Calculated properties

InAl2P3 (indium aluminum phosphide) in P3m1, #156, (11-20) slab, 5.9 Å slab
functional: PBE
electron affinity: 4.86 eV

AgP2 (silver phosphide) in P2_1/c, #14, (001) slab, 18.1 Å slab
functional: PBE
mean distance to the nearest neighbour: 2.290 Å
distance between the film's outermost nuclei: 16.97 Å
shortest distance between two atoms: 2.102 Å

BiSb3Se2Te4 in Pm, #6, 2D sheet, 2-layer stack
functional: PBE+D3
remark: doubtful
ionization energy: 3.58 eV

CrB-type NiB(001), 6.0 Å slab
functional: r2SCAN+rVV10
density of states within about 0.2 eV of the Fermi level: 0.331 states/eV per atom

GeBi2Sb2Te7 in P3m1, In substituting for Sb (site 1 of 2), 1 in 6
functional: r2SCAN
remark: doubtful: it includes the strain energy of another functional's geometry
substitution energy: -0.58 eV

MoPI in P63mc, sheet, 2 layers
functional: r2SCAN+D3(BJ)
remark: doubtful
work function: 3.32 eV

Ge2SeS, 2D sheet
functional: PBEsol
highest zone-centre vibration of the computed cell: 306.1 cm⁻¹
energy of mixing from GeSe and GeS as such sheets: 7.454 meV/atom

α-Pd3Nb(100), 3.9 Å slab
functional: PBE
density of states within about 0.2 eV of the Fermi level: 1.208 states/eV per atom

W-Ag compound W4Ag in I4/mmm, #139, (110) slab, 9.1 Å slab
functional: LDA
work function: 4.91 eV

NiAs-type NiBi in P6_3/mmc, #194
functional: PBEsol
lattice constant a: 4.103 Å
lattice constant c: 5.162 Å
density: 11.81 g/cm³
mean distance to the nearest neighbour: 2.639 Å
shortest distance between two atoms: 2.581 Å
measured: a = 4.07, c = 5.33 Å (anti-NiAs type, 298 K)

SnGe2SeTe2(11-20) in P3m1, #156, 4.1 Å slab
functional: HSE06
ionization energy: 4.85 eV

In3AlGaAs5 (indium aluminum gallium arsenide) in Cm, #8
functional: LDA
remark: doubtful: it includes the strain energy of another functional's geometry
formation energy: -0.27 eV per atom

MoSiC2 in P63mc, (11-20) surface, 4.6 Å film
functional: r2SCAN
density of states within about 0.2 eV of the Fermi level: 0.310 states/eV per atom

SnGe3 (tin germanide) in P-4m2, #115, neutral Ge-on-Sn antisite defect, 32 atoms/cell
functional: PBE
mean outward shift of the defect site's first shell of neighbours: -0.128 Å
largest shift of a host atom: 0.128 Å

NaCl-type InAs(001), 14.4 Å slab
functional: PBE
work function: 4.57 eV
measured: InAs (F-43m): work function = 4.55 eV (300 K, photoelectric emission)

MnS (manganese sulfide) in R-3m, #166, neutral S monovacancy, 28 atoms/cell
functional: HSE06
calculated widest gap near the Fermi level: 2.081 eV
calculated gap between filled and empty levels: 2.081 eV
net spin moment of the cell: 0.000 μB
largest spin moment on one atom: 4.401 μB

InAlSb2 (indium aluminum antimonide) in R3m, #160, neutral Sb-on-Al antisite defect, 28-atom host supercell, chemical potentials taken from the elemental phases
functional: PBE
remark: doubtful: it includes the strain energy of another functional's geometry
formation energy: 1.55 eV

MoSeTe in R3m, #160
functional: PBE+D3(BJ)
calculated band gap: 0.55 eV

Ti-Pb compound Ti3Pb in P6_3/mmc, #194, +1.2% biaxial strain in the (0001) plane
functional: PBE
density of states within about 0.4 eV of the Fermi level: 1.281 states/eV per atom

Ti2Mo2CN in I-4m2, (100) surface, 6.4 Å film
functional: PET-OMAD-S (machine-learned potential)
surface energy: 2.11 J/m²

Bi3Sb3Se4Te5 in Cm, #8, 2D sheet, 1-layer
functional: optB88-vdW
remark: doubtful
ionization energy: 5.30 eV

C-type Lu2Si2O7(110), 15.8 Å slab
functional: HSE06@PBE
calculated smallest direct gap: 5.952 eV
measured: bulk Lu2Si2O7 (C2/m): optical gap = 7.15 eV (10 K, exciton peak in synchrotron VUV luminescence excitation)

InGaSb2 in Cm, (010) surface, 5.7 Å film
functional: PET-OMat-S (machine-learned potential)
surface energy: 0.16 J/m²

Pt3HfS3Se5, 2D sheet
functional: PBEsol
remark: doubtful
electron affinity: 4.80 eV

Ta3N5 (tantalum nitride) in Cmcm, #63, (001) slab, 5.1 Å slab
functional: HSE06@PBE
calculated smallest direct gap: 1.892 eV

Cr2AsSb(100) in Pmn2_1, #31, 5.5 Å slab
functional: PBEsol
surface energy: 1.42 J/m²

GeSiO4(001) in P2_1, #4, 14.1 Å slab
functional: PBEsol
electron affinity: 5.21 eV

IrPd2NiGe2 (iridium palladium nickel germanide) in P4/nmm, #129, (100) slab, 3.7 Å slab
functional: PBE
density of states within about 0.2 eV of the Fermi level: 0.717 states/eV per atom

SnSiO4(110) in C222_1, #20, 10.2 Å slab
functional: HSE06@PBE
calculated smallest direct gap: 4.581 eV

hexagonal WSi2 in P6222, neutral W vacancy, 27-atom cell, W-rich
functional: r2SCAN+D3(BJ)-ATM+SOC
formation energy: 2.24 eV

TiMoN2 in P-3m1, (10-10) surface, 9.8 Å film
functional: PBE
work function: 3.91 eV

ilmenite TiCdO3(10-11), 13.0 Å slab
functional: PBEsol
ionization energy: 6.26 eV